Computed values

When rutile CrO2 is calculated with LDA, the computed energy gap is 0.00 eV.

When TiScBi2O6 [#146] is calculated with PBE, the computed energy gap is 0.00 eV.

When Al4TeSSe2 [#156] is calculated with GW (G0W0 from PBE), the computed energy gap is 1.42 eV.

In experiments on BPS4 (alloy, Ibam), the band gap is 3.3 eV (UV-vis-NIR spectroscopy). We ran HSE06@PBE on BPS4 [#82] and found that its computed energy gap is 3.28 eV.